At the HSE06 level, Cd₂Cu [P4/mmm, No. 123] (remark: doubtful: it includes the strain energy of another functional's geometry) shows an enthalpy of formation of 0.00 eV per atom. According to PBEsol, IrAl₂ [P6̄2m, No. 189] has a ρ(300 K) of 10.3 μΩ·cm. At the TASK level, GeSn₂S₂Se₄ [P3m1, No. 156] shows a computed electronic band gap of 0.65 eV. At the PBEsol level, NaGeP [P3m1, No. 156] (remark: doubtful: two programs disagree under PBEsol) shows a lowest zone-center optical phonon frequency (negative if imaginary) of 115.1 cm^-1. At the LDA level, AlAsSiSe [P3m1, No. 156] (uniaxial strain ε = +2% along [112̄0]) shows a strain energy per atom of 2.791 meV per atom and a σ_uniaxial (tensile > 0) of 1.916 GPa. At the r²SCAN level, CoAlSi [P2₁/m, No. 11] shows a lowest zone-center optical phonon frequency (negative if imaginary) of 193.7 cm^-1. According to PBEsol, Al₂AsSb [R3m, No. 160] (uniaxial strain ε = +1% along [112̄0]) has a strain energy per atom of 0.677 meV per atom and a σ_uniaxial (tensile > 0) of 0.852 GPa. According to LDA+U, MgLa₂HfO₆ [R3̄, No. 148] has a conduction-band effective mass of 2.27 m0. According to PET-MAD-S 1.6 (machine-learned potential), fluorite-type PtIn₂ has an atomic volume of 21.9 A^3/atom. In experiments on it, the volume is 21.48 Å³/atom (diffraction). According to rVV10, hafnium triselenide [P2₁/m, No. 11] (under biaxial strain of -0.5% in the (001) plane) (remark: without LO-TO splitting) has a highest-frequency Γ mode without LO–TO splitting of 256 cm^-1. Experimentally, unstrained HfSe3 (P21/m) has a highest zone-centre phonon of 296 cm⁻¹ (Ag diatomic Se-Se stretch, Raman). At the optB88-vdW level, Mg4Si3GeN8 [P1] shows a computed electronic band gap of 3.89 eV. At the r²SCAN+D3(BJ)-ATM level, Nb4Mo3Pt [Pmmm] shows a mean density of states in a window of roughly ±0.4 eV centred on EF of 0.674 states/eV per atom. At the PBEsol level, Lu₂AsO₂ [I4/mmm, No. 139] (remark: without LO-TO splitting) shows a highest-frequency Γ mode without LO–TO splitting of 600 cm^-1. At the HSE06 level, Sr₂Sc₂O₅ [P4/mmm, No. 123] shows an enthalpy of formation of -3.28 eV per atom. According to HSE06, InAl₃BP₅ [R3m, No. 160] has a conduction-band effective mass of 0.20 m0. At the PBEsol level, CaCd₄Zn₂ [I4/mmm, No. 139] shows an enthalpy of formation of -0.14 eV per atom. According to LDA, MgY₃O [Pm3̄m, No. 221] (remark: without LO-TO splitting) has a highest-frequency Γ mode without LO–TO splitting of 391 cm^-1. According to r²SCAN, K₄HClBr₂ [P2/m, No. 10] (under biaxial strain of +2.25% in the (001) plane) has a length of lattice vector a of 7.941 Å, a lattice parameter b of 4.585 Å, a lattice constant c of 7.660 Å, a theoretical density of 2.236 g cm⁻³, a mean NN distance of 3.139 Å and a shortest bond length from Cl to its first coordination sphere of 3.154 Å. According to LDA, BaRh₂Zn [C2/m, No. 12] has a mean density of states in a window of roughly ±0.4 eV centred on EF of 0.800 states/eV per atom. According to r²SCAN, Mg₃Hf₂TiZr₃Pd₃ [Cmm2, No. 35] has a mean nearest-neighbour (NN) distance of titanium for a coordination number of 13 of 3.019 Å. At the r²SCAN level, AgHg₂InSe₃S [Cm, No. 8] shows a theoretical density of 6.647 g cm⁻³, a mean NN distance of 2.586 Å, a length of lattice vector a of 15.66 Å, a lattice parameter b of 4.305 Å, a lattice constant c of 7.383 Å and a lattice angle β of the conventional cell of 116.3 °. According to rev-vdW-DF2, YLuBiO2 [I4mm] has a mean density of states in a window of roughly ±0.2 eV centred on EF of 0.120 states/eV per atom. At the PET-MAD-S 1.6 (machine-learned potential) level, PbSiN₂ [I4̄2d, No. 122] shows an enthalpy of formation of -0.45 eV per atom. At the r²SCAN+rVV10 level, BaSrAu₄ [Immm, No. 71] shows a computed electronic band gap of 0.00 eV.